When orthorhombic CaCd2PdPt [Cmcm, no. 63] is calculated with r2SCAN (remark: doubtful), the electronic DOS in a window of about ±0.2 eV centered on the Fermi energy is 0.315 states/eV per atom.

When tetragonal Cl4Cu2Zn [P-42m, no. 111] is calculated with revTPSS, the E_f is -0.6 eV per atom.

We ran PBEsol on monoclinic O6RuSr2Zn [C2/m, no. 12] and found that its longitudinal sound speed in the polycrystalline material is 5.529 km s⁻¹, its speed of sound (shear waves, polycrystal) is 2.147 km s⁻¹ and its ΘD (elastic) is 316.0 K.

When rhombohedral Sb2Se2Te [R-3m, no. 166] (at 1.5 GPa) is calculated with r²SCAN+D3(BJ), the relative volume change is -3.748 %.

When cubic K3S4W [I-43m, no. 217] is calculated with HSE06, the theoretical band gap Eg is 0.0 eV.

We ran r2SCAN on wurtzite GaP [P63mc, no. 186] (+0.75% biaxial strain in the (10-10) plane) and found that its E_strain is 1.383 meV/atom and its half-trace of the in-plane stress tensor (compression negative) is 1.444 GPa.

When tetragonal Al4W [I4/m, no. 87] is calculated with LDA, the electronic DOS in a window of about ±0.2 eV centered on the Fermi energy is 0.508 states/eV per atom.

We ran LDA on 4H-Ge (-2.4% uniaxial strain along [11-20], other dimensions held) and found that its lowest zone-centre optic mode frequency (negative when imaginary) is 46.22 1/cm.

When cubic HfMo4Sc [F-43m, no. 216] (at 2.5 GPa) is calculated with HISS, the electronic DOS in a window of about ±0.2 eV centered on the Fermi energy is 0.572 states/eV per atom.

We ran r2SCAN on monoclinic Nd2O3 [C2/m, no. 12] and found that its mean atomic volume is 15 Å3/atom. As measured, Nd2O3 (P321) has a volume of 15.35 Å³/atom (diffraction).

When trigonal AcHLiSb [P3m1, no. 156] is calculated with MACE-MPA-0 (machine-learned potential), the mean atomic volume is 21 Å3/atom.

We ran optB88-vdW on orthorhombic FeIr5 [Cmmm, no. 65] and found that its electronic DOS in a window of about ±0.4 eV centered on the Fermi energy is 1.089 states/eV per atom and its highest spin moment of any atom is 2.420 μB.

When rhombohedral ordered CaS0.5Se0.5 [R-3m, no. 166] (-1.5% uniaxial strain along [0001]) is calculated with DD-PBE0, the theoretical band gap Eg is 3.4 eV.

When rhombohedral AsMg2Pt3 [R-3m, no. 166] is calculated with r2SCAN, the theoretical band gap Eg is 0.0 eV.

We ran MACE-MPA-0 (machine-learned potential) on rhombohedral Cu2SbSn [R3m, no. 160] and found that its E_f is 0.1 eV per atom.

When cubic Al2AsO8V [F-43m, no. 216] is calculated with PBEsol, the K0 is 200 GPa.

When hexagonal BrCsF2 [P63/mmc, no. 194] is calculated with BEEF-vdW, the effective mass of electrons is 1.25 mₑ.

We ran r2SCAN on monoclinic Al2As2Cs2S [C2/m, no. 12] (remark: without LO-TO splitting) and found that its highest optical phonon frequency at Γ is 403 1/cm.

We ran HSE06 on tetragonal CuFeP [P4/nmm, no. 129] and found that its electronic DOS in a window of about ±0.2 eV centered on the Fermi energy is 0.238 states/eV per atom, its modulus of rigidity (Hill average) is 71.52 GPa, its Young's modulus E in the Hill approximation is 188.6 GPa, its C11 is 284.1 GPa, its C12 is 109.2 GPa and its C13 is 112.7 GPa.

When orthorhombic CoPdSi2 [Pmc21, no. 26] is calculated with PBEsol, the electron-phonon resistivity at 300 K is 42 μΩ cm.

When trigonal Ba3S9Sc2Zr [P-3m1, no. 164] is calculated with PBEsol, the E_f is -1.8 eV per atom.

We ran PET-OMat-S (machine-learned potential) on orthorhombic InZr5 [Cmmm, no. 65] and found that its K0 is 85 GPa.

When monoclinic ordered In0.2Al0.8As0.4Sb0.6 [Cm, no. 8] (-1% uniaxial strain along [010]) is calculated with PBEsol, the E_strain is 0.693 meV/atom and the tension-positive uniaxial stress is -0.816 GPa.

We ran PBEsol on rhombohedral BiFeO3 [R3c, no. 161] (-1.5% uniaxial strain along [0001]) and found that its highest spin moment of any atom is 3.507 μB, its E_strain is 1.057 meV/atom and its tension-positive uniaxial stress is -1.868 GPa. Experimentally, unstrained BiFeO3 (R3c) has an ordered moment of 3.8 μB (for Fe, approximate).